Computed values

compound, space group, case, theory, average volume per atom [A^3/atom], measured
Rb3Na2Lu5O10, R-3m, -, DFT-r2SCAN, 14.9, -
RbCuHgS2, "I-4m2, #119", -, r2SCAN+rVV10, 22.8, -
NbSe2Br2, "C2/m, #12", -, r2SCAN+D4, 26.2, "volume 25.58 Å³/atom (293 K, diffraction)"
Li2Ba6Cd2S9, "P3m1, #156", -, DFT-PBEsol, 27.5, -
SbSI, "Pnma, #62", -, optB86b-vdW, 32.4, volume 29.73 Å³/atom (diffraction)
CrP2O6, "C2/c, #15", -, r2SCAN+U, 12.8, -
Ba4FeO5, P4/nmm, -, r2SCAN+U, 19.1, -
AcNbO4, "Cmc21, #36", -, DFT-HSE06, 14.1, -
SbBO3, "P-1, #2", NM calculation, DFT-r2SCAN, 14.2, -
CuB2AsS2, "I-4m2, #119", -, DFT-r2SCAN, 14.1, -
Li2ZrTeO6, "R3, #146", -, DFT-PBE, 11.1, volume 10.70 Å³/atom (diffraction)
Ca2Pd6Cu11, "R-3m, #166", -, DFT-r2SCAN, 14.6, -
alpha-FeSO4, -, -, DFT-PBE, 12.1, "FeSO4 (Pnma): volume 11.81 Å³/atom (293 K, diffraction)"
LaCoO3, "P-1, #2", -, DFT-r2SCAN, 11.4, LaCoO3 (Pm-3m): volume 11.15 Å³/atom (diffraction)
Li2LaAlO4, I-42m, -, DFT-r2SCAN, 11.2, -
AgCr2S4, "R3m, #160", -, DFT-r2SCAN, 18.1, -
Cs2GeTe3O12, "R-3m, #166", -, DFT-r2SCAN, 14.2, -
TiGaGe, "Cmcm, #63", -, DFT-r2SCAN, 15.8, -
Cs3TlF6, "R-3c, #167", -, DFT-PBEsol, 24.4, Cs3TlF6 (I4/mmm): volume 22.22 Å³/atom (diffraction)
Ni(OH)3, "R3, #146", -, r2SCAN+U+rVV10, 6.8, -
(NH2S2Cl)2(S2Cl2)(Cl2)2, C2, -, r2SCAN+D4, 21.9, -
LaNi2Be3, "P6/mmm, #191", -, DFT-r2SCAN, 13.3, -
Li2LuAlO4, "I-42m, #121", -, DFT-r2SCAN, 10.1, -
Rb2Sn(CO3)2, "R-3m, #166", -, DFT-r2SCAN, 15.7, -